Simulation summary

Within r2SCAN+rVV10+SOC, Cl substituting for Te (site 1 of 2) in Cu2Al2STe3 [C2] (1 in 12) is found to have a calculated largest gap near E$_{F}$ of 1.243 eV and a calculated ε(lowest unoccupied) − ε(highest occupied) of 0.000 eV.

A Pb-on-Ge substitution (6-fold site) in Al$_{6}$Ge$_{5}$ [R$\bar{3}$c] (1 of 20 replaced) was studied in HSE, where its calculated largest gap near E$_{F}$ equals 0.647 eV and its calculated ε(lowest unoccupied) − ε(highest occupied) equals 0.647 eV.

Within r2SCANh, a neutral Mg vacancy (4-fold site) in inverse spinel Mg2TiO4 [Imma] (28-atom cell) is found to have a calculated largest gap near E$_{F}$ of 1.821 eV, a calculated ε(lowest unoccupied) − ε(highest occupied) of 0.000 eV, a total spin magnetic moment of the cell of 2 μB and a highest spin moment of any atom of 0.510 μB.

In experiments on undoped In2Ge2O7 (C2/m), the band gap is 4.43 eV. A Ca-on-In substitution in monoclinic indium digermanate (1 of 6 replaced) was studied in evGW0@r2SCAN (remark: doubtful), where its calculated largest gap near E$_{F}$ equals 2.315 eV.

Se substituting for F (next to 1 Hf and 1 Li) in Li2CaHfF8 [I-4] (1 in 32) was studied in HSE, where its calculated largest gap near E$_{F}$ equals 3.250 eV, its calculated ε(lowest unoccupied) − ε(highest occupied) equals 2.156 eV, its total spin magnetic moment of the cell equals 1 μB and its highest spin moment of any atom equals 0.547 μB.

Within DSH, a Pb-on-Na substitution in juangodoyite Na$_{2}$CuC$_{2}$O$_{6}$ (1 of 8 replaced) (remark: doubtful) is found to have a calculated largest gap near E$_{F}$ of 4.345 eV.

A neutral Pb vacancy (5-fold site) in Pb2ZrTiO6 [Cm] (40-atom cell) was studied in HSE, where its calculated largest gap near E$_{F}$ equals 2.235 eV and its calculated ε(lowest unoccupied) − ε(highest occupied) equals 1.795 eV.

Within optB86b-vdW, KPbIrH$_{6}$ [P3m1] is found to have a calculated largest gap near E$_{F}$ of 1.877 eV and a calculated ε(lowest unoccupied) − ε(highest occupied) of 1.877 eV.

When undoped BaGa2SiSe6 (trigonal, R3) is measured, the band gap is 2.88 eV. Within HSE, neutral Si on the Se site (site 4 of 6) in BaGa$_{2}$SiSe$_{6}$ [P1] (supercell of 30 atoms) is found to have a calculated largest gap near E$_{F}$ of 1.509 eV and a calculated ε(lowest unoccupied) − ε(highest occupied) of 1.509 eV.

Within optB88-vdW, a Cd-on-Tl substitution in Tl$_{2}$Pb$_{2}$Se$_{3}$ [P$\bar{1}$] (1 of 8 replaced) is found to have a calculated largest gap near E$_{F}$ of 0.295 eV and a calculated ε(lowest unoccupied) − ε(highest occupied) of 0.000 eV.

Within r²SCAN, a Nb-on-Ge substitution in Ga$_{2}$Ge$_{2}$O$_{7}$ [C2/m] (1 of 6 replaced) is found to have a calculated largest gap near E$_{F}$ of 2.840 eV and a calculated ε(lowest unoccupied) − ε(highest occupied) of 0.000 eV.

Within HSE, La$_{2}$SnO$_{5}$ [Pbam] is found to have a calculated largest gap near E$_{F}$ of 3.854 eV and a calculated ε(lowest unoccupied) − ε(highest occupied) of 3.854 eV.

Within HSE, a Ge-on-Al substitution in ordered YSc$_{0.5}$Al$_{0.5}$N$_{2}$ [I$\bar{4}$] (1 of 4 replaced) is found to have a calculated largest gap near E$_{F}$ of 3.010 eV and a calculated ε(lowest unoccupied) − ε(highest occupied) of 0.000 eV.

Measurements on undoped ZrSiO4 (I41/amd) find a band gap of 7.1 eV (estimate from synchrotron-excited luminescence spectra). Within HSE, a C-on-Si substitution in zircon (ZrSiO$_{4}$) (1 of 6 replaced) is found to have a calculated largest gap near E$_{F}$ of 5.968 eV and a calculated ε(lowest unoccupied) − ε(highest occupied) of 5.968 eV.

BiGaO3 [Pnma] was studied in HSE, where its calculated largest gap near E$_{F}$ equals 3.994 eV and its calculated ε(lowest unoccupied) − ε(highest occupied) equals 3.994 eV.

In the lab, undoped MgTe (F-43m) shows a band gap of 3.6 eV. A Ge-on-Te substitution in zinc blende magnesium telluride (1 of 16 replaced) was studied in WC, where its calculated largest gap near E$_{F}$ equals 1.515 eV and its calculated ε(lowest unoccupied) − ε(highest occupied) equals 0.000 eV.